When TiIn2 (I4/mmm) is calculated with r2SCAN meta-GGA, the mean Fermi velocity is 4.091 10⁵ m/s.
When MnFeTe2 (P-3m1) (-1% uniaxial strain along [0001]) is calculated with DFT (PBE), the mean Fermi velocity is 3.693 10⁵ m/s and the largest spin moment on one atom is 3.498 μB.
When FePt (iron platinum) (Pm-3m) is calculated with DFT (PBEsol) (remark: not the ground state), the mean Fermi velocity is 3.138 10⁵ m/s, the spin polarisation near the Fermi level is -81.48 %, the elastic constant C11 is 123.7 GPa, the elastic constant C12 is 267.7 GPa, the elastic constant C44 is 100.4 GPa and the largest spin moment on one atom is 2.968 μB. Experiment gives FePt (P4/mmm) an ordered moment of 2.8 μB (for Fe).
We ran PW91 on Cd (elemental cadmium) (Fm-3m) (remark: doubtful) and found that its mean Fermi velocity is 14.26 10⁵ m/s and its energy relative to the hcp structure is 17.19 meV/atom.
We ran rVV10 on ordered Al0.5Ga0.5 (P4/mmm) (pressure: 4 GPa) and found that its mean Fermi velocity is 14.76 10⁵ m/s.
When Ag2CuSn (P3m1) (pressure: 10 GPa) is calculated with DFT (PBEsol), the mean Fermi velocity is 9.513 10⁵ m/s.
We ran DFT (PBE) on rock-salt TiN (Fm-3m) and found that its mean Fermi velocity is 6.998 10⁵ m/s.
When MnS (manganous sulfide) (P63/mmc) (pressure: 2 GPa) is calculated with DFT (PBE) (remark: doubtful), the mean Fermi velocity is 3.510 10⁵ m/s.
When InGaNSb (R3m) is calculated with DFT (PBEsol) (remark: doubtful), the mean Fermi velocity is 4.107 10⁵ m/s.
When B2 ScAl (Pm-3m) (at the lattice parameters of ScPt) is calculated with DFT-LDA (remark: doubtful), the mean Fermi velocity is 4.359 10⁵ m/s.
We ran WC on Ta2MoLi (Fm-3m) (at the lattice parameters of Ta2MoZn) (remark: doubtful) and found that its mean Fermi velocity is 3.656 10⁵ m/s.
When TiTaRu2 (Fm-3m) is calculated with DFT (PBEsol), the mean Fermi velocity is 3.574 10⁵ m/s.